* Cs2KGaF6 [Fm-3m]: GGA-PBE density 4.213 g/cc, mean NN distance 2.283 Å, lattice parameter along the a axis 9.167 Å, mean distance d_avg of the 6 nearest atoms from the K site 2.628 Å
* Na3AsS4 [I-43m]: GGA-PBEsol density 2.650 g/cc, mean NN distance 2.441 Å, lattice parameter along the a axis 6.987 Å, mean distance d_avg of the 4 nearest atoms from the As site 2.191 Å
* Be12Ta [I4/mmm]: GGA-PBE density 4.238 g/cc, mean NN distance 2.169 Å, lattice parameter along the a axis 7.333 Å, c 4.213 Å, mean distance d_avg of the 20 nearest atoms from the Ta site 2.691 Å; vs measured: density 4.18 g/cm³ (X-ray density), a = 7.334, c = 4.267 Å (ThMn12 type)
* LiNa3I4 [R-3m, rhombohedral]: GGA-PBE density 3.686 g/cc, mean NN distance 3.184 Å, lattice parameter along the a axis 4.517 Å, c 44.65 Å, mean distance d_avg of the 6 nearest atoms from the Li site 3.094 Å
* ScSbSeTe2 [R3m]: PBE+D3(BJ) density 5.998 g/cc, mean NN distance 2.861 Å, lattice parameter along the a axis 4.056 Å, c 29.20 Å, mean distance d_avg of the 6 nearest atoms from the Sc site 2.829 Å
* IrNiSr3O6 [R-3c, rhombohedral]: GGA-PBEsol density 6.961 g/cc, mean NN distance 2.140 Å, lattice parameter along the a axis 9.472 Å, c 11.23 Å, mean distance d_avg of the 6 nearest atoms from the Ni site 2.147 Å; vs measured: a = 9.578, c = 11.132 Å (K4CdCl6 type)
* LiY2ZnIn2 [P-6m2]: GGA-PBE density 5.669 g/cc, mean NN distance 2.913 Å, lattice parameter along the a axis 4.737 Å, c 7.231 Å, mean distance d_avg of the 14 nearest atoms from the Y site 3.327 Å
* NiScO3 [P4mm, tetragonal]: GGA-PBEsol density 4.813 g/cc, mean NN distance 1.901 Å, lattice parameter along the a axis 3.548 Å, c 4.157 Å, mean distance d_avg of the 5 nearest atoms from the Ni site 1.836 Å
* AuCu2Cl3 [P-3m1, trigonal]: GGA-PBEsol density 7.016 g/cc, mean NN distance 2.495 Å, lattice parameter along the a axis 3.386 Å, c 10.26 Å, mean distance d_avg of the 6 nearest atoms from the Cu site 2.459 Å
* CSi3 [Pm]: GGA-PBEsol density 2.720 g/cc, mean NN distance 1.953 Å, lattice parameter along the a axis 6.104 Å, unit cell dimension b 3.328 Å, c 8.677 Å, lattice angle β of the conventional cell 90.89 °
* NbCaAsO6 [P312, trigonal]: GGA-PBE density 4.340 g/cc, mean NN distance 1.947 Å, lattice parameter along the a axis 5.149 Å, c 5.065 Å, mean distance d_avg of the 6 nearest atoms from the Ca site 2.430 Å
* TiZrBa2O6 [P4/mmm, tetragonal]: GGA-PBEsol density 6.223 g/cc, mean NN distance 2.168 Å, lattice parameter along the a axis 4.094 Å, c 8.117 Å, mean distance d_avg of the 12 nearest atoms from the Ba site 2.887 Å
* PtTaS4 [P2/m, monoclinic]: PBE+D3(BJ) density 7.308 g/cc, mean NN distance 2.425 Å, lattice parameter along the a axis 5.490 Å, unit cell dimension b 3.495 Å, c 5.973 Å, lattice angle β of the conventional cell 90.50 °
* Sn2Cu [I4/mmm, tetragonal]: PBE+D3(BJ) density 7.971 g/cc, mean NN distance 2.854 Å, lattice parameter along the a axis 3.164 Å, c 12.53 Å, mean distance d_avg of the 13 nearest atoms from the Sn site 3.208 Å
* Sc5AlN6 [P31m]: GGA-PBEsol density 3.668 g/cc, mean NN distance 2.051 Å, lattice parameter along the a axis 6.280 Å, c 4.451 Å, mean distance d_avg of the 4 nearest atoms from the Sc site 2.141 Å
* Nb4NaO5F [P4/mmm, tetragonal]: r²SCAN density 5.767 g/cc, mean NN distance 2.158 Å, lattice parameter along the a axis 4.154 Å, c 8.237 Å, mean distance d_avg of the 12 nearest atoms from the Na site 2.904 Å
* cubic perovskite ScLaO3: GGA-PBEsol density 5.904 g/cc, mean NN distance 2.179 Å, lattice parameter along the a axis 4.025 Å, mean distance d_avg of the 6 nearest atoms from the Sc site 2.013 Å; vs measured: ScLaO3 (perovskite, Pnma): density 5.786 g/cm³ (from unit-cell volume)
* MgO [Pm-3n, cubic]: GGA-PBE density 2.254 g/cc, mean NN distance 1.989 Å, lattice parameter along the a axis 5.627 Å, closest interatomic contact involving magnesium 1.989 Å; vs measured: MgO (Fm-3m): density 3.58 g/cm³ (Irtran 5)
* ScYO3 [R3c]: GGA-PBE density 4.600 g/cc, mean NN distance 2.112 Å, lattice parameter along the a axis 5.591 Å, c 14.55 Å, mean distance d_avg of the 6 nearest atoms from the Y site 2.303 Å; vs measured: ScYO3 (perovskite, Pnma): density 4.931 g/cm³ (from unit-cell volume)
* SbB5N6 [P-6m2, hexagonal]: PBE+D3(BJ) density 3.249 g/cc, mean NN distance 1.652 Å, lattice parameter along the a axis 2.861 Å, c 18.74 Å, mean distance d_avg of the 3 nearest atoms from the Sb site 1.652 Å
* hcp Co [P63/mmc]: GGA-PBEsol density 9.484 g/cc, mean NN distance 2.435 Å, lattice parameter along the a axis 2.452 Å, c 3.962 Å, mean distance d_avg of the 12 nearest atoms from the Co site 2.444 Å; vs measured: density 8.9 g/cm³ (α, hcp, 293 K), a = 2.5, c = 4.06 Å (hcp)
* Tl3Co [P4_2/mnm, tetragonal]: GGA-PBEsol density 12.54 g/cc, mean NN distance 2.662 Å, lattice parameter along the a axis 6.978 Å, c 7.311 Å, average distance from the Tl site to its first coordination shell 2.722 Å
* Ba3Ti2PbO9 [Cmmm]: r²SCAN density 6.922 g/cc, mean NN distance 2.155 Å, lattice parameter along the a axis 5.776 Å, unit cell dimension b 17.34 Å, c 4.114 Å, mean distance d_avg of the 6 nearest atoms from the Pb site 2.134 Å
* In3NAs2 [P3m1, trigonal]: GGA-PBEsol density 5.981 g/cc, mean NN distance 2.395 Å, lattice parameter along the a axis 4.023 Å, c 10.07 Å, mean distance d_avg of the 4 nearest atoms from the N site 2.322 Å